Computed values

crystal  space group  method  mean atomic volume [A^3/atom]  experiment
Cu3SbSe3  Pnma  HSE06+D3  20  volume = 20.70 Å³/atom (diffraction)
V2AlC MAX phase  -  r2SCAN  12  -
Tl2Cu2ZrS4  C2/m  r²SCAN+rVV10  21  -
hexagonal PbTaSe2  P-6m2  r²SCAN+rVV10  23  volume = 23.96 Å³/atom (diffraction)
rhombohedral PaV3O6  R3  r²SCAN+U  12  -
rhombohedral BiHgO3  R3  r2SCAN  15  -
Y2B4C  Immm  r2SCAN  12  -
chalcopyrite ZnSnAs2  I-42d  r2SCAN  25  volume = 25.04 Å³/atom (diffraction)
BaAgAs  P63/mmc  r2SCAN  28  volume = 27.32 Å³/atom (diffraction)
Sr6Y3Cu8FeO22  P2/m  r²SCAN+U  12  -
triclinic BaY3F11  P-1  r2SCAN  14  -
monoclinic Al5Sb3Te3  Cm  HSE06  31  -
orthorhombic NdCrO3  -  r²SCAN+U  12  volume = 11.33 Å³/atom (diffraction)
orthorhombic Tb3FeB7  Cmcm  r2SCAN  11  -
rhombohedral Hf2V3Co  R-3m  r²SCAN+rVV10  15  -
orthorhombic RuP4  C2221  r2SCAN  16  RuP4 (P-1): volume = 15.44 Å³/atom (diffraction)
tetragonal MnFeGa  P4/mmm  r2SCAN  13  -
orthorhombic Cs2Li3GaO4  Ibam  r2SCAN  15  -
NbMo  Pm-3m  r2SCAN  17  -
tetragonal Be5Te3Se2  I-4m2  r²SCAN+rVV10  20  -
Ba4In2O6(O2)  P4/mmm  r²SCAN+rVV10  17  -
monoclinic Hf5TaC6  C2/m  r2SCAN  12  -
tetragonal YPtGa3  I4mm  r2SCAN  19  -
tetragonal BaPd2As2  P4/mmm  r²SCAN+rVV10  22  -